intermetallic HfMoSn (I4/mmm)
functional: HSE06
volume: 20.1 Å³/atom

intermetallic Ni7Cu (Fm-3m)
functional: OFR2
formation energy: 0.02 eV/atom

MgCN2 (P63/mmc)
functional: HSE06
calculated band gap: 5.01 eV

sodium zirconium selenide (Na2ZrSe3) (C2/m)
functional: PBEsol
volume: 23.5 Å³/atom
experiment: volume 23.81 Å³/atom (diffraction)

ordered In2Sb0.5As2.5 (Imm2), using the In4GaAs5 cell parameters
functional: r2SCAN
remark: doubtful: the gap is so narrow that the bands may be crossed or inverted
calculated band gap: 0.10 eV

magnesium cobalt manganese oxide (Mg3CoMn6O16) (P3m1)
functional: SevenNet-l3i5 (machine-learned potential)
remark: not the ground state
volume: 10.7 Å³/atom

cesium tantalum nitride (CsTaN2) (I-42d)
functional: DD-r2SCANH
calculated smallest direct gap: 3.555 eV
experiment: CsTaN2 (Fd-3m): band gap 2.2 eV (powder, diffuse reflectance)

ordered Ba0.25Ca0.75PAs (Cm)
functional: PBEsol
mean distance from Ba to its 12 nearest neighbours: 3.333 Å
mean distance from Ca to its 12 nearest neighbours: 3.249 Å